First-principles data

When monoclinic RbKMoCl₄Br₂ (space group C2) (-1.2% uniaxial strain along [001]) is calculated with GGA-PBEsol, the atomic volume is 27.8 Å³/atom. When TaN (space group P-62m) (+3% uniaxial strain along [1-100]) is calculated with MACE-MPA-0 (machine-learned potential), the atomic volume is 11.2 Å³/atom. Experiment gives unstrained TaN (P-62m) a volume of 11.34 Å³/atom (diffraction). We ran SCAN on cubic Zr₃TiN (space group Pm3̄m) and found that its atomic volume is 18.1 Å³/atom. We ran rev-vdW-DF2 on ZrPt3Se5Te3 (space group P3m1) and found that its atomic volume is 23.2 Å³/atom.